Simulation summary

crystal & space group & system & method & result & expt. \\
\hline
MgZn2O3 & P3m1 & at 15 GPa & vdW-DF-C09 & theoretical E$_{g}$ (direct) 1.568 eV & MgZn2O3 (alloy, P63mc): band gap = 3.99 eV (film, optical transmission) \\
CdZn$_{3}$SSe$_{2}$Te & P1, No. 1 & -0.8% uniaxial deformation along [001] & Stillinger-Weber (force field) & volume 24.6 Å³ per atom & - \\
indium gallium aluminum phosphide In$_{2}$GaAlP$_{4}$ & Pm, No. 6 & - & SCAN+rVV10 & theoretical bandgap 1.32 eV & Al0.25Ga0.25In0.5P (alloy, F-43m): band gap = 2.25 eV (disordered alloy, at direct-indirect crossover composition) \\
RbZnSb & P63/mmc & - & DFT-PBEsol & c$_{13}$ 8.29 GPa; c$_{33}$ 34.66 GPa; c$_{44}$ 12.36 GPa; ν$_{VRH}$ 0.222; polycrystalline longitudinal elastic wave velocity v$_{l}$ 3.411 km s⁻¹; transverse wave speed c$_{T}$ in a polycrystalline solid 2.040 km s⁻¹ & - \\
Zr3SeS5 & R3 & -0.5% biaxial strain in the (0001) plane & HSE06+D3 & theoretical E$_{g}$ (direct) 2.094 eV; strain-induced change in total energy 0.647 meV per atom; mean in-plane normal stress in the tension-positive convention -0.786 GPa & - \\
Li$_{2}$ClBr & P-4m2, No. 115 & at a pressure of 0.5 GPa & r2SCAN+D3(BJ) & volume 21.6 Å³ per atom & - \\
PbSnMg$_{2}$S$_{2}$Se$_{2}$ & Cm, No. 8 & +1% uniaxial deformation along [001] & DFT (r2SCAN) & lowest zone-centre optic mode frequency (negative when imaginary) 38.97 cm⁻¹; average high-frequency dielectric constant 8.938; orientationally averaged refractive index in the long-wavelength limit 2.990 & - \\
hafnium fluoride HfF$_{4}$ & Fdd2, No. 43 & - & hybrid DFT (HSE06) & theoretical E$_{g}$ (direct) 9.180 eV & - \\